| Formula | Symmetry | System | Theory | Remark | Result | measured |
|---|---|---|---|---|---|---|
| hexagonal NiHfP | P-6m2 | - | r²SCAN | - | lattice constant a 3.722 Å; lattice parameter c 3.586 Å; crystallographic density Dx 10.35 g/cm^3; ⟨dNN⟩ 2.365 Å | - |
| trigonal NbHfSe2Te2 | P-3m1 | - | rVV10 | - | incompressibility 35 GPa | - |
| tetragonal PdRhAs | P4/nmm | - | HISS | without LO-TO splitting | highest phonon wavenumber at q = 0 (without LO–TO splitting) 302 cm^-1 | - |
| tetragonal Sn3ZnRu4La2 | P-4m2 | - | PBEsol+SOC | - | N(E) within ~0.2 eV of EF 0.502 states/eV per atom | - |
| CS14 | R-3m | - | r2SCAN+D3(BJ) | - | computed lowest direct bandgap 2.762 eV | - |
| SrMgAgSn2 | I-4m2 | +1.5% uniaxial strain along [001] | SevenNet-l3i5 (machine-learned potential) | - | lowest zone-center optical phonon frequency (negative if imaginary) 20.41 cm^-1 | - |
| V2HfWS8 | Pmm2 | on the lattice of V2TiWS8 | HSE06+D3(BJ) | - | computed energy band gap 0.0 eV | - |
| tetragonal SnAg2CoSe4 | I-4 | - | HSE06 | not the ground state; doubtful | computed energy band gap 0.8 eV | - |
| tetragonal InAuRa2O4 | P4/mmm | (110) plane strained biaxially by -0.75% | mTASK | - | computed energy band gap 2.6 eV | - |
| trigonal VNb2TaN4 | P3m1 | - | r²SCAN | - | lattice constant a 2.905 Å; lattice parameter c 11.27 Å; crystallographic density Dx 9.545 g/cm^3; ⟨dNN⟩ 2.177 Å | - |
| wolframite-type magnesium tungstate | - | - | r2SCAN+D3(BJ) | without LO-TO splitting | highest phonon wavenumber at q = 0 (without LO–TO splitting) 927 cm^-1 | highest zone-centre phonon = 916.8 cm⁻¹ (wolframite, 298 K, highest Raman-active mode, Ag; infrared modes not listed, Raman spectroscopy) |
| rhombohedral SnScSbTe4 | R3m | +2% axial strain in the [0001] direction | rVV10 | - | lowest zone-center optical phonon frequency (negative if imaginary) 29.64 cm^-1 | - |
| Tl3TeCl | C2/m | - | LDA | - | computed energy band gap 0.4 eV | - |
| TiOsCoGa | F-43m | - | SevenNet-0 (machine-learned potential) | - | incompressibility 204 GPa | - |
| full-Heusler SnCo2Hf | - | - | MS2 | - | magnetization M 0.5 Bohr magnetons per atom | saturation moment per atom = 0.5025 μB (polycrystal, SQUID magnetometry) |
| ScTlSSe | P-6m2 | - | HSE06 | - | computed energy band gap 1.3 eV | - |